First-principles data

According to r²SCAN, thiospinel Rh2CuS4 has a volume of 16.8 Å³/atom. As measured, it has a volume of 16.76 Å³/atom (diffraction).
According to r²SCAN+U, RhFeSr2O6 [R-3] has a volume of 12.1 Å³/atom.
At the r²SCAN level, Pt3Ce [Pm-3m] shows a volume of 17.8 Å³/atom.
At the r²SCAN level, ilmenite CdTiO3 [R-3] shows a volume of 11.8 Å³/atom. In the lab, it shows a volume of 11.85 Å³/atom (diffraction).